Calculated properties

- ordered AlAs0.75Sb0.25 (Cm): GGA-PBEsol hole mass (harmonic mean over directions) 0.222 m_e
- cubic zirconium oxide (Fm-3m): GW (G0W0@PBE) theoretical smallest direct gap 5.032 eV; vs observed: ZrO2 (monoclinic, P21/c): smallest direct gap 5.3 eV (electron energy loss spectroscopy)
- barium calcium arsenide (Ba2CaAs2) (Cmc2_1), +3.6% biaxial strain in the (001) plane: GGA-PBEsol (remark: doubtful) energy relative to the unstrained cell 14.07 meV/atom
- HfZrVRe3 intermetallic (P6_3mc), +3% biaxial strain in the (0001) plane: GGA-PBE strain normal to the (0001) plane -2.937 %
- TiReS2Se2 (P-6m2), -1.5% biaxial strain in the (0001) plane: LAK (remark: doubtful) net moment 0.17 μB/atom
- cadmium manganese chromium oxide (CdMn6CrO12) (R-3): PBE+U lattice constant a 10.57 Å, lattice constant c 6.496 Å
- TiWAl intermetallic (Fmm2), -2.4% uniaxial strain along [010]: PET-MAD-S 1.6 (machine-learned potential) energy relative to the unstrained cell 6.784 meV/atom, uniaxial stress, positive in tension -5.634 GPa
- L10 CoPt (P4/mmm), spins alternating (001) planes: LDA density of states within about 0.4 eV of the Fermi level 1.445 states/eV per atom, largest spin moment on one atom 1.711 μB; vs observed: CoPt (P4/mmm): ordered moment 1.7 μB (for Co, on a powder)
- hexagonal nickel monoantimonide, +1% biaxial strain in the (0001) plane: GGA-PBEsol lattice constant a 3.952 Å, lattice constant c 5.033 Å, density 8.801 g/cm³, mean distance to the nearest neighbour 2.561 Å, shortest distance from Ni to its first shell of neighbours 2.516 Å, longest distance from Ni to its first shell of neighbours 2.606 Å; vs observed: unstrained NiSb (breithauptite, niccolite type, P63/mmc): a = 3.942, c = 5.155 Å (298 K, X-ray diffraction); unstrained NiSb (hexagonal, P63/mmc): density 8.74 g/cm³ (298 K)
- ordered WSe1.5Te0.5 (P3m1), +2.4% uniaxial strain along [1-100]: rev-vdW-DF2 mean transverse strain -0.430 %
- BaCuF4 (Cmc21), +2% uniaxial strain along [100]: GGA-PBEsol density of states within about 0.4 eV of the Fermi level 0.311 states/eV per atom, energy relative to the unstrained cell 0.915 meV/atom
- SnSi7 (Amm2): LDA energy of formation 0.07 eV/atom
- ordered Na3OBr0.5I0.5 (P4/mmm): SevenNet-0 (machine-learned potential) volume 20.3 Å³/atom
- ordered ZnS0.5Se0.5 (P3m1), +0.75% uniaxial strain along [11-20]: GGA-PBE lattice constant a 3.947 Å, lattice constant c 6.476 Å, density 4.572 g/cm³, mean distance to the nearest neighbour 2.392 Å, shortest distance from Zn to its first shell of neighbours 2.361 Å, longest distance from Zn to its first shell of neighbours 2.489 Å
- Mg2Cd3Co3O8 (Pm): LDA (remark: not the ground state) net moment 0.56 μB/atom
- Cd5Hg2SeTe6 (Imm2), +2% biaxial strain in the (001) plane: GGA-PBE volume 35.8 Å³/atom
- MnRh2Lu intermetallic (Fm-3m): GGA-PBEsol density of states within about 0.2 eV of the Fermi level 0.454 states/eV per atom, mean Fermi velocity 3.051 10⁵ m/s, spin polarisation near the Fermi level 45.45 %, shear modulus (Hill average) 56.75 GPa, Young's modulus (Hill average) 152.1 GPa, elastic constant C11 227.1 GPa
- hafnium zirconium vanadium nitride (HfZrVN3) (P3m1): r²SCAN (remark: doubtful) volume 10.8 Å³/atom
- BaCaTi2O6 (P4/mmm): r²SCAN+D3(BJ)-ATM volume 12.0 Å³/atom
- ordered Sn0.75Ge0.25O2 (Pmmm): r²SCAN lattice constant a 3.133 Å, lattice constant b 6.596 Å, lattice constant c 6.663 Å, density 6.715 g/cm³, mean distance to the nearest neighbour 1.991 Å
- AgCu2Al intermetallic (Fm-3m): r²SCAN volume 13.8 Å³/atom
- γ-tellurium(IV) oxide (P2_12_12_1), +2.4% uniaxial strain along [100]: HSE06@PBE theoretical band gap 4.07 eV; vs observed: unstrained TeO2 (amorphous): optical gap 3.44 eV
- CdHg2SeTe2 (P3m1), +3.6% shear strain between [1-100] and [11-20]: Stillinger-Weber (force field) lowest optical phonon at the zone centre (negative if imaginary) 33.94 cm⁻¹
- lanthanum titanium indium oxide (La2TiInO6) (R-3): LDA net moment 0.10 μB/atom